When orthorhombic YHf4N6 (130) in Cmcm, no. 63 is calculated with RPBE, the ΔE_CO* (RPBE) is -1.19 eV. When triclinic Na8Mg9Al6SiP16 in P1, no. 1 is calculated with HSEsol, the calculated band-gap energy is 2.4 eV. We ran r2SCAN+rVV10 on tetragonal ThTe4 in P4/mcc, no. 124 and found that its theoretical density is 6.53 g/cm^3, its signed distance to the hull of all other phases (positive above) is 98 meV atom⁻¹ and its cohesive energy is 4.09 eV atom⁻¹. We ran DFT (r2SCAN) on cubic Mn4GeAs3 in Pm-3m, no. 221 and found that its formation energy from the elements is -0.3 eV atom⁻¹. We ran hybrid DFT (HSE06) on m-hafnium(IV) oxide and found that its calculated direct band gap is 5.79 eV. In experiments on it, the smallest direct gap is 5.61 eV (monoclinic, powder, 300 K, diffuse reflectance). When orthorhombic Cs3Cu3Mg2CdTe6 in F222, no. 22 is calculated with HSEsol, the volume is 31 Å³ per atom. We ran DFT (r2SCAN) on the (001) face of tetragonal MgS (magnesium monosulfide) in P4/m, no. 83 (remark: may be polar) and found that its surface energy is 0.7 J/m2. When MgHgO2 in P63/mmc is calculated with DFT (r2SCAN), the K_0 is 107 GPa.